Calculated properties

Calculations on O6SnSr2Zr (P4/mbm, no. 127) with rev-vdW-DF2 yield a theoretical Eg^dir of 2.660 eV.
With HSE06@PBE, we obtain for a (11-20) slab of rhombohedral GeSe (R3m, no. 160) (t_film = 3.9 Å) a theoretical band gap Eg of 1.60 eV. In experiments on bulk GeSe (Pnma), the band gap is 1.0 eV (single crystal, optical absorption).
Calculations on a (11-20) slab of O3-type CrNaS2 (R-3m, no. 166) (t_film = 5.3 Å) with DFT-r2SCAN yield a largest local spin magnetic moment μ_spin of 2.854 μB.
Calculations on the Cl_Te defect in a sheet of CuTe (dopant: Cl, 25%) with DFT-PBEsol yield a density of electronic states g(E) within roughly 0.4 eV on either side of the Fermi level of 0.500 states/eV per atom.